Within rVV10, SnO in Pca21 (at 4 GPa) is found to have a mean atomic volume of 16.9 A^3/atom. Experiment gives SnO (P4/nmm) at ambient pressure a volume of 17.46 Å³/atom (diffraction).
Within PBEsol, tetragonal Al$_{2}$GeS in I$\bar{4}$2d, No. 122 is found to have a mean atomic volume of 21.8 A^3/atom.
monoclinic SnPbGe$_{4}$S$_{2}$Te$_{4}$ in Cm, No. 8 ((001) in-plane biaxial strain of -1.5%) was studied in HSE06, where its mean atomic volume equals 26.9 A^3/atom.
Within r2SCAN, rhombohedral Hf$_{2}$PtNiGe$_{2}$ in R3m, No. 160 is found to have a mean atomic volume of 17.9 A^3/atom.